Simulation summary

Calculations on A15 AuZr₃ with optB86b-vdW yield a volume per atom of 20.6 Å³/atom. Measurements on it find a volume of 20.64 Å³/atom (diffraction).
Calculations on Cr3B4 [Immm] with SCAN yield a ΔH_f of -0.35 eV per atom. In the lab, it shows a formation enthalpy of -281.2 kJ/mol (orthorhombic, 298 K).
Calculations on half-Heusler NiTiSb with r2SCAN0 yield a theoretical energy band gap of 0.00 eV.
With r2SCANh, we obtain for RbOs2O6 [Fd-3m] a site-resolved spin magnetic moment of Os of 0.88 Bohr magnetons.
Calculations on CuSCN [Pbca] with PBE0 yield a volume per atom of 17.0 Å³/atom. In the lab, it shows a volume of 16.53 Å³/atom (diffraction).
With DFT-LDA, we obtain for the barium indium selenide Ba₂In₂Se₅ [Pbca] a volume per atom of 28.9 Å³/atom. In experiments on it, the volume is 30.57 Å³/atom (diffraction).
Calculations on laurite (RuS₂) with HSEsol yield a theoretical energy band gap of 1.83 eV. Experiment gives RuS2 (Pa-3) a band gap of 1.3 eV.
Calculations on the strontium bismuth oxide Sr₂Bi₂O₅ [Pnma] with RPBE (remark: it relaxed far from the starting structure) yield a volume per atom of 25.7 Å³/atom.
With HISS, we obtain for the copper cobalt tin sulfide Cu₂CoSnS₄ [I-42m] (on the r2SCAN structure) a theoretical minimum direct band gap of 2.00 eV.
Calculations on 1T-SnS₂ with DFT-LDA (remark: the highest of several in any direction) yield a zone-center LO phonon frequency of 351 cm⁻¹.
With vdW-DF2, we obtain for chalcopyrite ZnGeAs2 [I-42d] an elastic stiffness constant C33 of 73.2 GPa, an elastic stiffness constant C44 of 39.1 GPa and an elastic stiffness constant C66 of 38.0 GPa.
With HSE06+D3, we obtain for orpiment (As₂S₃) a theoretical minimum direct band gap of 2.76 eV. In the lab, As2S3 (phase not stated) shows a smallest direct gap of 2.9 eV (single crystal, optical absorption and reflectivity).